Simulation summary

Formula; Symmetry; System; lab value; Functional; Remark; Result
Ga2AlP2Sb; P3m1; -; -; WC; -; volume 23.1 Å^3/atom
HfW2S3Se3; -; sheet, +0.5% biaxial strain in its plane; -; LDA; doubtful; IP 5.83 eV
monoclinic AlGa5P5As; Cm; under 0.5 GPa pressure; -; GFN1-xTB (tight binding); -; volume 23.4 Å^3/atom
CsCl-type RuTi; -; under 2.5 GPa pressure; RuTi (Pm-3m) at ambient pressure: volume = 14.47 Å³/atom (diffraction); GGA-PBEsol; -; volume 14.0 Å^3/atom
cubic FeNi; Pm-3m; under 2.5 GPa pressure; -; PET-OMat-S (machine-learned potential); without LO-TO splitting; maximum zone-center phonon frequency (no LO-TO splitting) 237 cm-1
rhombohedral NiGaO3; R-3; -; -; GGA-PBE; "not the ground state; doubtful: it includes the strain energy of another functional's geometry"; E_form -1.17 eV atom⁻¹
beta-dichromium nitride; -; -; formation enthalpy = -30.8 kcal/mol (298.15 K, combustion calorimetry); r2SCAN+rVV10; doubtful: it includes the strain energy of another functional's geometry; E_form -0.32 eV atom⁻¹
orthorhombic Mn11ReY; Imm2; -; -; GGA-PBE; -; E_form -0.02 eV atom⁻¹
4H-silicon carbide; P6_3mc; initial structure: P63mc; SiC (R3m): volume = 10.35 Å³/atom (diffraction); GGA-PBE; -; volume 10.5 Å^3/atom
B2 ZnAu; Pm-3m; under 5 GPa pressure; -; GGA-PBEsol; -; "average DOS within approximately ±0.2 eV of the Fermi level 0.233 states/eV per atom; Fermi velocity averaged over the Fermi surface 14.62 10⁵ m/s; Drude plasma energy ħω_p averaged over directions 9.617 eV; direction-averaged ρλ 8.000 10⁻¹⁶ Ω m²"
rhombohedral ZnGdPO; R-3m; -0.5% uniaxial deformation along [1-100]; -; GGA-PBEsol; -; volume 16.4 Å^3/atom
monoclinic AlGa2BP4; Pm; -3% isotropic strain within the (001) plane; -; GFN1-xTB (tight binding); -; "E_strained − E_unstrained 18.94 meV per atom; average in-plane normal stress (+ tensile, − compressive) -5.341 GPa"
rhombohedral ordered AlP0.5Sb0.5; R3m; under 4 GPa pressure; -; HSE06; -; computed minimum direct band gap 1.199 eV
trigonal ordered In0.5Ga0.25Al0.25O; P-3m1; -; -; LDA; -; volume 11.9 Å^3/atom
cubic Zr2SrPbO6; Fm-3m; -; -; SevenNet-0 (machine-learned potential); -; "arithmetic mean of the Voigt and Reuss shear moduli 78.02 GPa; VRH-averaged elastic modulus E 201.2 GPa; C11 301.4 GPa; C12 88.10 GPa; C44 63.17 GPa; polycrystalline Poisson's ratio ν (Hill average) 0.289"
trigonal Mo2W3HfN6; P-3m1; under 8 GPa pressure; -; GGA-PBEsol; -; computed energy band gap 0.00 eV
rhombohedral ordered In0.5GaAl0.5O3; R3; -; -; MACE-MPA-0+D3(BJ) (machine-learned potential); -; volume 10.2 Å^3/atom
tetragonal NbRuSr2O6; P4/mmm; -; -; HSE06; -; computed energy band gap 0.00 eV
monoclinic LaGe2TaO6; C2/m; -; -; MACE-MPA-0 (machine-learned potential); -; volume 15.1 Å^3/atom
rhombohedral NiPt2IrSi2; R-3m; under 4 GPa pressure; -; revPBE; -; average DOS within approximately ±0.2 eV of the Fermi level 0.625 states/eV per atom
ZrMoN2; P-6m2; +2% biaxial strain in the (10-10) plane; -; SevenNet-0 (machine-learned potential); -; volume 11.0 Å^3/atom
rhombohedral Al5Ni2; R-3m; +0.8% isotropic strain within the (0001) plane; -; EAM (force field); -; "E_strained − E_unstrained 1.077 meV per atom; average in-plane normal stress (+ tensile, − compressive) 1.505 GPa"
monoclinic ordered Zn0.5Cd0.5S0.5Se0.5; Pm; +2% uniaxial deformation along [010]; Zn0.5Cd0.5S0.5Se0.5 (wurtzite, P63mc): band gap = 2.45 eV (film, 300 K, optical transmission); HSE06@PBE; -; computed energy band gap 1.86 eV
Fe5Co4Ni; R-3m; +0.75% biaxial strain in the (0001) plane; -; GGA-PBEsol; doubtful; E_strained − E_unstrained 1.628 meV per atom